DFT results

DFT-PBEsol run on Y2PdAg (space group P4/mmm), (110) surface, 9.9 Å film finished: electron work function = 3.2 eV
PBEsol+D3(BJ) run on Ga₆N₄PAs (space group P3m1), neutral gallium vacancy (site 1 of 6), 36-atom host supercell, chemical potentials taken from the elemental phases (remark: doubtful: it includes the strain energy of another functional's geometry) finished: defect formation energy = 5.6 eV
HSE06+D3(BJ) run on MoReS4 (space group Pm), sheet, 1 layer finished: CBM depth below vacuum = 4.2 eV
rVV10 run on Pt₂HfS₂Se₄ (space group C2/m), freestanding sheet, 2 layers thick finished: electron band mass = 0.57 m0
DFT-HSE06 run on Ir₅MoTi₄ (space group P4/mmm) finished: calculated E_gap = 0.0 eV
DFT-r2SCAN run on Hf2Ti2GeSi7 (space group C2), neutral Si vacancy (next to 1 Ge, 3 Hf, 4 Si and 2 Ti), 24-atom cell finished: average outward displacement of the defect's nearest neighbors = -0.004 Å, maximum host-atom displacement = 0.085 Å
DFT-HSE06 run on Al₃Ag₃MoTi (space group Pmmm) finished: calculated E_gap = 0.0 eV
M05 run on ordered Ga₀.₅Al₀.₅As (space group Pm), neutral interstitial arsenic, cell size N_atoms = 48 (remark: doubtful) finished: calculated width of the largest electronic gap close to E_F = 1.641 eV, calculated E_LUMO − E_HOMO = 1.641 eV
DFT-r2SCAN run on CrMo₂VN₄ (space group P6̄m2), tungsten incorporated on the molybdenum sublattice, 1/8 substitution finished: substitution energy = 0.4 eV
DFT-HSE06 run on VYO₄ (space group I4₁/amd) finished: a-axis lattice constant = 7.122 Å, cell length c = 6.270 Å, density = 4.258 g/cm^3, mean distance to the closest neighbouring atom = 1.800 Å, average distance between V and its 4 nearest neighbours = 1.698 Å [measured: a = 7.118, c = 6.289 Å (zircon, 293 K, diffraction), density 4.25 g/cm³ (zircon, calculated from X-ray cell)]
DFT-PBEsol run on ordered Sc₀.₅In₀.₅N (space group P3m1), germanium incorporated on the scandium sublattice (site 1 of 3), 1/9 substitution (remark: doubtful) finished: net spin magnetic moment per cell = 0.125 μ_B, maximum local spin moment = 0.029 μ_B
PBEsol+DMFT run on FeRhPd (space group P4/nmm), (100) surface, 4.0 Å film finished: max. long-lived d moment (PM state) = 2.890 μ_B, largest instantaneous d-electron local moment = 3.046 μ_B
MACE-MPA-0 (machine-learned potential) run on ordered InAs₀.₂₅Sb₀.₇₅ (space group I4̄2m) finished: elastic tensor component C44 = 25.89 GPa, ν_H = 0.318, Vickers hardness predicted by an empirical model = 2.655 GPa, polycrystalline longitudinal elastic wave velocity v_l = 3.491 km s⁻¹, S-wave velocity of the polycrystalline material = 1.802 km s⁻¹, Debye temperature from elastic wave velocities = 184.6 K
DFT-HSE06 run on MgTe (space group P4₂/mnm), (100) slab, 15.5 Å thick finished: γ_surf = 0.2 J/m²
DFT-r2SCAN run on Ga₃CuAu₄La₂ (space group P4̄m2) finished: a-axis lattice constant = 4.486 Å, cell length c = 10.22 Å
BEEF-vdW run on In₂AgNiPd (space group P3m1), zinc incorporated on the palladium sublattice (next to 6 Ag, 2 In and 3 Ni), 1/6 substitution (remark: doubtful: it includes the strain energy of another functional's geometry) finished: substitution energy = 0.2 eV